PBEsol run on Mn5FePt2Ni8 (#2), under biaxial strain of -3% in the (001) plane (remark: doubtful) finished: unit-cell edge length a = 4.243 Å, unit cell dimension b = 6.540 Å, unit cell dimension c = 6.839 Å, mass per unit volume = 11.06 g/cm3, avg. NN distance rNN = 2.452 Å, shortest bond length from Ni to its first coordination sphere = 2.441 Å
r2SCAN run on Au3AgIn3Sb2 (#119), under biaxial strain of -3% in the (110) plane finished: unit-cell edge length a = 4.762 Å, unit cell dimension c = 18.84 Å, mass per unit volume = 10.03 g/cm3, avg. NN distance rNN = 2.807 Å, shortest bond length from Sb to its first coordination sphere = 2.828 Å, distance from Sb to its farthest first-shell neighbor = 3.498 Å
r2SCAN run on distrontium stannate (#138), under biaxial strain of +1.2% in the (001) plane finished: unit-cell edge length a = 5.850 Å, unit cell dimension c = 12.42 Å, mass per unit volume = 5.595 g/cm3, avg. NN distance rNN = 2.163 Å, shortest bond length from O to its first coordination sphere = 2.050 Å, distance from O to its farthest first-shell neighbor = 2.094 Å
PBEsol run on Au3Te6BrCl2 (#1) finished: unit-cell edge length a = 6.201 Å, unit cell dimension b = 6.924 Å, unit cell dimension c = 8.679 Å, mass per unit volume = 7.375 g/cm3, avg. NN distance rNN = 2.716 Å
HSE06 run on Rb2InGaAs2O (Cm), at 3 GPa finished: unit-cell edge length a = 12.45 Å, unit cell dimension b = 4.099 Å, unit cell dimension c = 7.787 Å, mass per unit volume = 5.095 g/cm3, avg. NN distance rNN = 2.415 Å, shortest bond length from Rb to its first coordination sphere = 3.001 Å
HSE06 run on Rb2SrCdAs2 (#115) finished: unit-cell edge length a = 4.971 Å, unit cell dimension c = 8.232 Å, mass per unit volume = 4.252 g/cm3, avg. NN distance rNN = 3.192 Å
HSE06 run on Li2HgSiS2Se2 (Fmm2) finished: unit-cell edge length a = 7.876 Å, unit cell dimension b = 8.040 Å, unit cell dimension c = 11.26 Å, mass per unit volume = 4.329 g/cm3, avg. NN distance rNN = 2.302 Å
HSE06 run on chalcopyrite CuBSe2 (I-42d), -3% biaxial strain in the (001) plane finished: unit-cell edge length a = 5.163 Å, unit cell dimension c = 9.880 Å, mass per unit volume = 5.859 g/cm3, avg. NN distance rNN = 2.140 Å, shortest bond length from Se to its first coordination sphere = 2.068 Å, distance from Se to its farthest first-shell neighbor = 2.068 Å
HSE06 run on orthorhombic inverse perovskite Ca3SiO (#62), under biaxial strain of +0.5% in the (010) plane finished: unit-cell edge length a = 6.688 Å, unit cell dimension b = 9.401 Å, unit cell dimension c = 6.707 Å, mass per unit volume = 2.588 g/cm3, avg. NN distance rNN = 2.517 Å, shortest bond length from O to its first coordination sphere = 2.364 Å [experiment: Ca3SiO (Pnma): a = 6.666, b = 9.426, c = 6.676 Å (diffraction, on the paper's own axes)]
PBEsol run on CsLiIrCl6 (#149) finished: unit-cell edge length a = 6.291 Å, unit cell dimension c = 7.700 Å, mass per unit volume = 3.427 g/cm3, avg. NN distance rNN = 2.457 Å
PBEsol run on L10-ordered PtFe, under biaxial strain of +0.8% in the (001) plane (remark: not the ground state) finished: unit-cell edge length a = 2.724 Å, unit cell dimension c = 3.620 Å, mass per unit volume = 15.51 g/cm3, avg. NN distance rNN = 2.643 Å, shortest bond length from Fe to its first coordination sphere = 2.643 Å, distance from Fe to its farthest first-shell neighbor = 2.724 Å [experiment: unstrained PtFe (P4/mmm): a = 2.724, c = 3.72 Å (X-ray diffraction); unstrained PtFe (tetraferroplatinum, P4/mmm): density = 15.07 g/cm³]
HSE06+D3 run on AsCl5 (C2/m), at 1 GPa finished: unit-cell edge length a = 15.76 Å, unit cell dimension b = 7.858 Å, unit cell dimension c = 8.925 Å, mass per unit volume = 2.684 g/cm3, avg. NN distance rNN = 2.187 Å, shortest bond length from As to its first coordination sphere = 2.078 Å